DFT results

At the N12-SX level, tetragonal TiSiC2 in P-4m2, #115 (+2.4% strain along [100], no Poisson relaxation) shows a computed smallest direct gap of 1.825 eV.

At the HSE06 hybrid DFT level, tetragonal Ca3ZnO4 in I4/mmm, #139 shows a computed band gap of 4.2 eV.

According to DFT (PBEsol), hexagonal Ti3AgN2 in P6_3/mmc, #194 has a resistivity at 300 K of 39 μΩ cm.

At the r²SCAN+SOC level, tetragonal NbSiP in P4/nmm, #129 shows a formation energy of -0.7 eV/atom.

According to SevenNet-0 (machine-learned potential), orthorhombic Na2CuBi in Cmcm, #63 has a formation energy of -0.2 eV/atom.

According to GW (G0W0 from HSE06), tetragonal MgZn3O4 in I-42m, #121 (+1% strain along [100], no Poisson relaxation) has a computed smallest direct gap of 3.764 eV. Experiment gives MgZn3O4 (alloy, P63mc) a band gap of 3.83 eV (film, optical absorption).

According to r²SCAN+D3(BJ), Ga7AlS8 in P3m1 has a lattice constant a of 3.576 Å, a lattice constant c of 31.13 Å, a density of 3.716 g/cm³, a mean distance to the nearest neighbour of 2.323 Å, a shortest distance from S to its first shell of neighbours of 2.306 Å and a longest distance from S to its first shell of neighbours of 2.330 Å.

At the PET-OMAD-S (machine-learned potential) level, trigonal Zr3TiV2C6 in P3m1, #156 shows a formation energy of -0.7 eV/atom.